First-principles data

compound & space group & functional & volume [Å³/atom] & experiment \\
\hline
hexagonal BP & P-6m2, no. 187 & DFT-r2SCAN & 10 & BP (F-43m): volume 11.77 Å³/atom (diffraction) \\